Calculated properties

Compound	Space group	Case	Theory	Remark	Result	measured
InBSb2	P-4m2	-	DFT-PBE	-	cell length a 4.110 Å; c 6.267 Å; ρ_calc 5.790 g/cm^3; average distance from each atom to its closest neighbor 2.498 Å; shortest center-to-vertex distance in the Sb coordination polyhedron 2.398 Å; longest Sb–X distance (X = first-shell neighbor) 2.398 Å	-
RuPdGe	P4/nmm	-	DFT-PBE	doubtful: it includes the strain energy of another functional's geometry	formation energy -0.04 eV per atom	-
TaNb2N3	Cmcm	Cmcm order with 33% unlike pairs	DFT (LDA)	-	DOS near EF (about ±0.4 eV) 0.199 states/eV per atom	-
LiInO2	Cmmm	-	HSE06@PBE	-	theoretical smallest valence-to-conduction band gap at the same k-point 2.782 eV	-
YAlO3	Imma	-	HSE06@PBE	-	theoretical smallest valence-to-conduction band gap at the same k-point 6.297 eV	-
TiO2-II	Pbcn	-	SCAN	doubtful	electron effective mass 2.04 m0	TiO2 (anatase, I41/amd): electron mass 1 m_e (single crystal)
Pt2NCl	P-4m2	-0.8% biaxial strain in the (001) plane	DFT-PBEsol	-	lowest optical-branch frequency at the BZ center (negative for an imaginary mode) 101.5 cm^-1	-
MnPdCoPt5	Pmm2	on the lattice of MnPdCoNi5	DFT-PBEsol	-	DOS near EF (about ±0.2 eV) 1.113 states/eV per atom; spin polarization around the Fermi energy 26.22 %; highest spin moment of any atom 2.091 μ_B	-
LaCrO3	Pm-3m	-	optB86b-vdW	not the ground state	highest spin moment of any atom 2.633 μ_B	LaCrO3 (Pnma): ordered moment 2.8 μB (powder, for Cr, neutron diffraction)
ordered Sn0.5Ge0.5F4	C2/m	+2% uniaxial strain along [010]	PBE+D3(BJ)	-	E(ε) − E(0) 3.745 meV atom⁻¹; stress along the uniaxial loading direction (positive for tension) 4.421 GPa	-
Pt3Cd3Ga2	Pm	-	DFT-PBEsol	-	theoretical energy band gap 0.00 eV	-
PdNi3Ge2Si2	Pm	-	PET-OMat-S (machine-learned potential)	-	volume 13.6 Å^3/atom	-
Sr2Cu3InO7	Pmmm	at 8 GPa	DFT-r2SCAN	-	DOS near EF (about ±0.4 eV) 0.196 states/eV per atom	-
SnS2	-	nanosheet, +1.5% biaxial strain in its plane	PET-OMat-S (machine-learned potential)	-	lowest optical-branch frequency at the BZ center (negative for an imaginary mode) 185.2 cm^-1	-
cubic perovskite BaSnO3	-	-	DFT-PBE	-	theoretical energy band gap 0.44 eV	band gap 3.1 eV (perovskite)
MoReS4	C2/m	-2% uniaxial strain along [001]	r2SCAN+D3(BJ)	-	theoretical energy band gap 0.00 eV	-